DFT results

We ran PET-OMat-S (machine-learned potential) on GeScGaSe4 in I-4m2 and found that its min. optical phonon freq. at Γ (imag. as negative) is -62.13 cm^-1.
When trigonal SnGe in P3m1 is calculated with DFT-r2SCAN, the lattice parameter a is 4.325 Å, the unit cell dimension c is 14.27 Å, the volumetric mass density is 5.498 g/cm^3, the mean NN distance is 2.634 Å and the minimum Sn–neighbor distance d_min is 2.629 Å.
When MnFe3Pd2Ni2 in P4mm is calculated with DFT-r2SCAN, the average DOS within approximately ±0.2 eV of the Fermi level is 0.668 states/eV per atom, the spin polarization ratio near the Fermi energy is -59.95 % and the highest spin moment of any atom is 3.822 μ_B.
We ran WC on tetragonal Cd2Tl2Cl3I3 in P-4m2 and found that its electron effective mass m* is 0.38 m_0.
When hcp Ru in P63/mmc (-3% biaxial strain in the (10-10) plane) is calculated with DFT-PBE, the mean atomic volume is 13.2 Å³ per atom. In experiments on unstrained Ru (P63/mmc), the volume is 13.55 Å³/atom (diffraction).
When monoclinic Zn2MgO3 in Cm (+2.4% (100) biaxial strain, out-of-plane dimension fixed) is calculated with SevenNet-0 (machine-learned potential), the total energy per atom referenced to zero strain is 12.08 meV/atom and the mean in-plane stress (negative in compression) is 6.230 GPa.
When trigonal Al2V3Ti3C4 in P-3m1 is calculated with PET-MAD-S 1.6 (machine-learned potential), the incompressibility is 156 GPa.
When InGaAl2O6 in R3 is calculated with DFT-r2SCAN, the lattice parameter a is 5.020 Å, the unit cell dimension c is 13.41 Å, the volumetric mass density is 5.692 g/cm^3, the mean NN distance is 1.917 Å, the shortest O nearest-neighbour distance is 1.884 Å and the longest center-to-vertex distance in the O coordination polyhedron is 2.263 Å.
When trigonal Al4Ti8CN3 in P-3m1 (biaxially strained by -2% in the (0001) plane) is calculated with DFT-r2SCAN, the lattice parameter a is 2.941 Å, the unit cell dimension c is 27.58 Å, the volumetric mass density is 4.381 g/cm^3, the mean NN distance is 2.257 Å, the shortest C nearest-neighbour distance is 2.071 Å and the longest center-to-vertex distance in the C coordination polyhedron is 2.071 Å.
When Ni is calculated with revPBE, the net spin moment is 0.60 Bohr magnetons per atom. In the lab, it shows a saturation moment per atom of 0.606 μB (fcc, 0 K).
When CuCr2Mn2O8 in Cmce is calculated with PBE+U, the E_form is -1.73 eV/atom.
When tetragonal CrKCs2F7 in P4/mbm is calculated with PBE+U, the mean atomic volume is 20.4 Å³ per atom.
We ran PBE+D3(BJ) on trigonal TiZrHfTe6 in P3m1 and found that its average DOS within approximately ±0.2 eV of the Fermi level is 0.380 states/eV per atom.
When In7PAs5Sb in R3m is calculated with PET-OMAD-S (machine-learned potential), the Voigt–Reuss–Hill shear modulus is 24.56 GPa, the modulus of elasticity (Hill average) is 63.80 GPa, the VRH Poisson's ratio is 0.299, the hardness (Vickers, empirical estimate) is 3.709 GPa, the longitudinal wave speed c_L in a polycrystal is 3.943 km s⁻¹ and the isotropic aggregate V_S is 2.112 km s⁻¹.
When zinc-blende GaN (+3% (001) biaxial strain, out-of-plane dimension fixed) is calculated with optB88-vdW, the total energy per atom referenced to zero strain is 21.45 meV/atom and the mean in-plane stress (negative in compression) is 9.159 GPa.
We ran DFT-PBEsol on monoclinic Ge3Si8C in Cm and found that its mean atomic volume is 19.8 Å³ per atom.
We ran DFT-PBEsol on rhombohedral Sn2ZnMgO6 in R3 (biaxially strained by -1% in the (0001) plane) and found that its (0001) out-of-plane strain is 0.858 %.
We ran DFT-PBE on HfTiN2 in P-6m2 and found that its lattice parameter a is 3.058 Å, its unit cell dimension c is 5.281 Å, its volumetric mass density is 9.877 g/cm^3 and its mean NN distance is 2.191 Å.
We ran PBE+D3(BJ) on monoclinic In3TlSb2Bi2 in Cm (remark: doubtful) and found that its average DOS within approximately ±0.2 eV of the Fermi level is 0.063 states/eV per atom.
When orthorhombic NiPdPtRu in Pmmm is calculated with DFT-r2SCAN (remark: doubtful: it includes the strain energy of another functional's geometry), the E_form is 0.16 eV/atom.
We ran DFT-PBE on cubic In3SrNaP4 in P-43m (biaxially strained by +2% in the (001) plane) and found that its total energy per atom referenced to zero strain is 4.517 meV/atom and its mean in-plane stress (negative in compression) is 1.276 GPa.
When cubic PbTiO3 in Pm-3m (started as Pmmm) is calculated with DFT (LDA), the incompressibility is 207 GPa. Experiment gives PbTiO3 (tetragonal perovskite, P4mm) a bulk modulus of 88 GPa (single crystal, Brillouin light scattering).
We ran DFT-PBE on orthorhombic CoRhLu2C2 in Pmmm (+1.5% (100) biaxial strain, out-of-plane dimension fixed) and found that its average DOS within approximately ±0.2 eV of the Fermi level is 0.576 states/eV per atom.
We ran PET-OMat-S (machine-learned potential) on hexagonal NbVC2 in P-6m2 and found that its Voigt–Reuss–Hill shear modulus is 105.0 GPa, its modulus of elasticity (Hill average) is 280.3 GPa, its elastic tensor component C11 is 461.8 GPa, its elastic tensor component C12 is 150.3 GPa, its elastic tensor component C13 is 246.2 GPa and its elastic tensor component C33 is 346.5 GPa.
We ran GFN1-xTB (tight binding) on zinc-blende SiGe (+1.5% (001) biaxial strain, out-of-plane dimension fixed) (remark: doubtful: the result may have an error that comes from the set-up or the analysis) and found that its electron effective mass m* is 0.33 m_0.
When Ti3N2O3 in Cm (-0.5% biaxial strain in the (010) plane) is calculated with DFT-r2SCAN, the mean atomic volume is 11.4 Å³ per atom.
We ran DFT-r2SCAN on tetragonal ZrSiO4 in P4/nbm (strained +3% in shear between [100] and [001]) and found that its calculated minimum direct energy gap is 3.890 eV.
We ran DFT-r2SCAN on orthorhombic TiSnPb2O6 in Pmm2 and found that its electron effective mass m* is 0.60 m_0.
We ran DFT-PBEsol on orthorhombic NiCo2Ti3Si3 in Amm2 ([100] axis strained uniaxially by +1.5%) and found that its longest center-to-vertex distance in the Ti coordination polyhedron is 3.085 Å and its strain averaged over the two transverse directions is -0.470 %.
We ran TPSS on Ta3SbO10 in Pm and found that its orientationally averaged effective hole mass (harmonic average) is 2.342 m_0.
We ran MACE-MPA-0 (machine-learned potential) on tetragonal BiSi2TaO8 in I-4m2 and found that its E_form is -2.53 eV/atom.
We ran PBE+U on orthorhombic V2CaAs2O10 in Fdd2 and found that its mean atomic volume is 12.6 Å³ per atom.